NbZrC₂ (space group P4/mmm, tetragonal) by PET-MAD-S 1.6 (machine-learned potential) (remark: without LO-TO splitting) => highest phonon wavenumber at q = 0 (without LO–TO splitting) 601 cm-1
Y₂BiO₂ (space group I4/mmm, tetragonal), +0.75% isotropic strain within the (001) plane by PET-OMAD-S (machine-learned potential) (remark: without LO-TO splitting) => highest phonon wavenumber at q = 0 (without LO–TO splitting) 520 cm-1
Al2NP (space group P-6m2) by PBE+D3(BJ) (remark: without LO-TO splitting) => highest phonon wavenumber at q = 0 (without LO–TO splitting) 742 cm-1
Zr₄Ti₃N₇ (space group C2/m, monoclinic) by MACE-MPA-0 (machine-learned potential) (remark: without LO-TO splitting) => highest phonon wavenumber at q = 0 (without LO–TO splitting) 517 cm-1
ordered Ta₀.₆Nb₀.₄C (space group C2/m, monoclinic) by SevenNet-0 (machine-learned potential) (remark: without LO-TO splitting) => highest phonon wavenumber at q = 0 (without LO–TO splitting) 539 cm-1
InGaAlP₃ (space group P3m1, trigonal) by DFT (PBE) (remark: without LO-TO splitting) => highest phonon wavenumber at q = 0 (without LO–TO splitting) 425 cm-1
MgZnO2 (space group P3m1), at 4 GPa by DFT (PBEsol) (remark: without LO-TO splitting) => highest phonon wavenumber at q = 0 (without LO–TO splitting) 564 cm-1
Ga4PAs3 (space group Amm2), +3% biaxial strain in the (001) plane by GFN1-xTB (tight binding) (remark: without LO-TO splitting) => highest phonon wavenumber at q = 0 (without LO–TO splitting) 277 cm-1
ordered Ge₀.₁₂₅Si₀.₈₇₅ (space group Pmm2, orthorhombic), under an applied pressure of 3 GPa by DFT-LDA (remark: without LO-TO splitting) => highest phonon wavenumber at q = 0 (without LO–TO splitting) 528 cm-1
Pb₂SbCl (space group P3m1, trigonal) by PET-MAD-S 1.6 (machine-learned potential) (remark: without LO-TO splitting) => highest phonon wavenumber at q = 0 (without LO–TO splitting) 140 cm-1
MoSSe, two-dimensional crystal by DFT (PBEsol) (remark: without LO-TO splitting) => highest phonon wavenumber at q = 0 (without LO–TO splitting) 442 cm-1
Ge₂ZrTiO₆ (space group P4mm, tetragonal) by DFT (PBE) (remark: without LO-TO splitting) => highest phonon wavenumber at q = 0 (without LO–TO splitting) 827 cm-1
FeCoNiPt (space group P4/mmm, tetragonal) by EAM (force field) (remark: without LO-TO splitting) => highest phonon wavenumber at q = 0 (without LO–TO splitting) 296 cm-1
C (space group Fd-3m) by r²SCAN+D3(BJ) (remark: without LO-TO splitting) => highest phonon wavenumber at q = 0 (without LO–TO splitting) 1333 cm-1 [lab value: highest zone-centre phonon = 1332 cm⁻¹ (diamond, single crystal, T2g, Raman)]
SiGe (space group P3m1), -0.75% biaxial strain in the (0001) plane by Tersoff (force field) (remark: without LO-TO splitting) => highest phonon wavenumber at q = 0 (without LO–TO splitting) 505 cm-1 [lab value: Si0.5Ge0.5 (diamond-type random alloy, Fd-3m): highest zone-centre phonon = 490 cm⁻¹ (film, 300 K, Raman scattering)]
NbWAsP₃ (space group Cm, monoclinic) by DFT (PBEsol) (remark: without LO-TO splitting) => highest phonon wavenumber at q = 0 (without LO–TO splitting) 416 cm-1
Sn₃SeTe₂ (space group P-3m1, trigonal) by PET-OMAD-S (machine-learned potential) (remark: without LO-TO splitting) => highest phonon wavenumber at q = 0 (without LO–TO splitting) 136 cm-1
Pb₃Hg₃Zn₂Se₈ (space group Cmm2, orthorhombic) by r2SCAN meta-GGA (remark: without LO-TO splitting) => highest phonon wavenumber at q = 0 (without LO–TO splitting) 193 cm-1
RhSb3 (space group Im-3) by r2SCAN meta-GGA (remark: without LO-TO splitting) => highest phonon wavenumber at q = 0 (without LO–TO splitting) 227 cm-1
B1 AgCl by r²SCAN+D3(BJ) (remark: without LO-TO splitting) => highest phonon wavenumber at q = 0 (without LO–TO splitting) 129 cm-1 [lab value: highest zone-centre phonon = 119 cm⁻¹ (25 K, far-infrared reflection)]
Be (space group P6₃/mmc, hexagonal), biaxially strained by +1.6% in the (0001) plane, cell otherwise fixed by optB86b-vdW (remark: without LO-TO splitting) => highest phonon wavenumber at q = 0 (without LO–TO splitting) 673 cm-1
MnCo₃ (space group P4/mmm, tetragonal) by PET-OMat-S (machine-learned potential) (remark: without LO-TO splitting) => highest phonon wavenumber at q = 0 (without LO–TO splitting) 260 cm-1
Li₆MnO₄ (space group P6₃mc, hexagonal) by PET-OMat-S (machine-learned potential) (remark: without LO-TO splitting) => highest phonon wavenumber at q = 0 (without LO–TO splitting) 726 cm-1
LiMo₃Se₆ (space group P-3m1, trigonal) by GFN1-xTB (tight binding) (remark: doubtful: it relaxed to a cell whose proportions differ from the given one's by over 8%; without LO-TO splitting) => highest phonon wavenumber at q = 0 (without LO–TO splitting) 342 cm-1
TiTaC₂ (space group P4/mmm, tetragonal), using the ZrTaC₂ cell parameters by DFT (PBEsol) (remark: without LO-TO splitting) => highest phonon wavenumber at q = 0 (without LO–TO splitting) 532 cm-1
Sn₃PtS₈ (space group R-3m, rhombohedral), +1.6% isotropic strain within the (0001) plane by DFT (PBEsol) (remark: without LO-TO splitting) => highest phonon wavenumber at q = 0 (without LO–TO splitting) 337 cm-1
hexagonal Li3P (space group P63/mmc) by DFT (PBEsol) (remark: without LO-TO splitting) => highest phonon wavenumber at q = 0 (without LO–TO splitting) 492 cm-1
ordered Zr₀.₅Ti₀.₅S₂ (space group P-3m1, trigonal) by DFT-LDA (remark: without LO-TO splitting) => highest phonon wavenumber at q = 0 (without LO–TO splitting) 370 cm-1
RuAgCuIn (space group Pmmm, orthorhombic) by vdW-DF-cx (remark: without LO-TO splitting) => highest phonon wavenumber at q = 0 (without LO–TO splitting) 234 cm-1
Ni2ReSn (space group Fm-3m) by DFT-LDA (remark: doubtful; without LO-TO splitting) => highest phonon wavenumber at q = 0 (without LO–TO splitting) 205 cm-1
CdHgSeTe (space group P3m1) by MACE-MPA-0 (machine-learned potential) (remark: without LO-TO splitting) => highest phonon wavenumber at q = 0 (without LO–TO splitting) 151 cm-1
WO3 (space group Pm-3m), -4.5% uniaxial strain along [001] by r2SCAN meta-GGA (remark: doubtful; without LO-TO splitting) => highest phonon wavenumber at q = 0 (without LO–TO splitting) 768 cm-1